Computed values

Cd2ZnSe3 [No. 156], (11-20)-plane biaxial strain: +1.5%, cell clamped out of plane
functional: DFT (PBE)
theoretical E_g (direct): 0.549 eV
experimental value: unstrained Cd2ZnSe3 (alloy, P63mc): band gap = 1.99 eV (295 K, photoluminescence)